Simulation summary

tetragonal Ba3ScIn4 (P4/mmm) by r2SCAN meta-GGA → modulus of rigidity 16.0 GPa, E 41.3 GPa, ν 0.29, D_calc 5.69 g cm⁻³, bulk modulus B 31.8 GPa, universal anisotropy index (5G_V/GR + KV/KR − 6) 3.1
monoclinic ordered LaMg0.5Zn1.5Pt (Cm) by r2SCAN meta-GGA → ε2^inter(3 eV) 12, ε2^inter(5 eV) 6.3
ScCuAg (P4/mmm) by r2SCAN meta-GGA → ε2^inter(0.5 eV) 15, ε2^inter(0.75 eV) 12, ε2^inter(1 eV) 16, ε2^inter(1.25 eV) 21, ε2^inter(1.5 eV) 15, ε2^inter(2 eV) 16
rhombohedral Nd5Fe2B6 (R-3m) by r2SCAN meta-GGA → bulk modulus B 77 GPa
Hf4PdPt3 (Pm) by r2SCAN meta-GGA → bulk modulus B 182 GPa
rhombohedral ZnP2N4 (R-3) by r2SCAN meta-GGA → dNN(P–N) 1.62 Å, dNN(Zn–N) 1.97 Å
tetragonal La2Rh5P2 (P4/mmm) by r2SCAN meta-GGA → ε′(633 nm) -0.96, imaginary part of the dielectric constant at a wavelength of 633 nm 20
half-Heusler LaPdBi by r2SCAN+rVV10 → calculated direct gap Eg,dir with spin-orbit coupling included 0.54 eV
monoclinic SrPu2O8 (C2/m) by HSE06 hybrid DFT → calculated band gap 2.7 eV
hexagonal LaRh6As4 (P-6m2) by r2SCAN meta-GGA → ρλ along the worst axis 22.5 ×10⁻¹⁶ Ω m²
orthorhombic Sr2GdCu2GaO7 (Ima2) by r2SCAN meta-GGA → c-axis electron effective mass 0.69 m₀, electron m* (∥ b) 0.69 m₀, electron effective mass along a 44 m₀
orthorhombic LaAuGa (Pnma) by r2SCAN meta-GGA → EFG tensor eigenvalue Vzz for La 1.99 ×10²¹ V/m², lanthanum electric field gradient (EFG) asymmetry parameter 0.25, magnitude of the La quadrupole coupling constant 9.90 MHz, La NQR frequency ν_NQR (highest line) 2.11 MHz, EFG tensor eigenvalue Vzz for Ga 7.08 ×10²¹ V/m², gallium electric field gradient (EFG) asymmetry parameter 0.04
cubic NaClO3 (P213) by r2SCAN meta-GGA → volume 14 Å3/atom; vs experiment: volume = 14.12 Å³/atom (diffraction)
hexagonal Ba5(O2)(PO4)3 (P63/m) by r2SCAN meta-GGA → c-axis electron effective mass 24 m₀
orthorhombic CsNaNbOF5 (Pbcn) by r2SCAN meta-GGA → n-type DOS effective mass 33 m₀, NC (300 K) 4.7e+21 cm⁻³, ΔE to next CB 0.00 eV, effective hole mass 26 m₀, density-of-states mass md* for holes 20 m₀, VB effective density of states at room temperature 2.3e+21 cm⁻³
MgGeI4 (C2/m) by r2SCAN+rVV10 shifted to the HSE06 gap → E_onset (direct absorption, α = 1/μm) 3.05 eV, calculated offset of the absorption onset above the band gap 0.10 eV, E_onset (direct absorption, α = 10/μm) 3.43 eV, direct absorption coefficient at 589 nm 0.00 per μm, ideal solar cell efficiency for a 0.5 μm thick absorber with direct absorption only 4.0 %